- orthorhombic Ta-W compound TaW2 in Fmmm: DFT-LDA V/N 15.9 Å^3/atom
- Heusler TaRu2Al: DFT (PBEsol) V/N 14.3 Å^3/atom
- columbium (Nb): DFT (PBE) V/N 18.0 Å^3/atom; vs experiment: volume = 18.07 Å³/atom (diffraction)
- gray tin (elemental tin): optB88-vdW V/N 37.3 Å^3/atom; vs experiment: volume = 34.19 Å³/atom (diffraction)
- monoclinic ordered InTe0.5Se0.5 in Cm: PBE+D3(BJ) V/N 32.0 Å^3/atom
- RhPb2 in I4/mcm: DFT (PBE) V/N 22.8 Å^3/atom; vs experiment: volume = 21.64 Å³/atom (diffraction)
- hexagonal molybdenum monophosphide: PET-OMAD-S (machine-learned potential) V/N 14.1 Å^3/atom; vs experiment: volume = 14.35 Å³/atom (diffraction)
- PbHg2Sn2S5 in I4/mmm: DFT (PBEsol) V/N 23.6 Å^3/atom
- monoclinic CoNiGeSi in P21: DFT (PBEsol) V/N 11.5 Å^3/atom
- monoclinic In5GaAl2P6As2 in Cm: DFT-LDA V/N 23.8 Å^3/atom
- ZrTi2N3 in P-3m1: DFT (PBE) V/N 10.5 Å^3/atom
- β-trigermanium tetranitride in P63/m: MACE-MPA-0+D3(BJ) (machine-learned potential) V/N 12.5 Å^3/atom
- orthorhombic calcium copper oxide (Ca2Cu3O5) in Immm: DFT (PBEsol) V/N 11.1 Å^3/atom
- tetragonal Pt-Au compound PtAu in P4/mmm: PW91 V/N 16.9 Å^3/atom
- rhombohedral GeBi2Te4 in R-3m: r2SCAN+rVV10 V/N 32.7 Å^3/atom; vs experiment: volume = 29.61 Å³/atom (diffraction)
- monoclinic indium gallium arsenide (In2GaAs3) in Cc: PET-OMat-S+D3(BJ) (machine-learned potential) V/N 26.6 Å^3/atom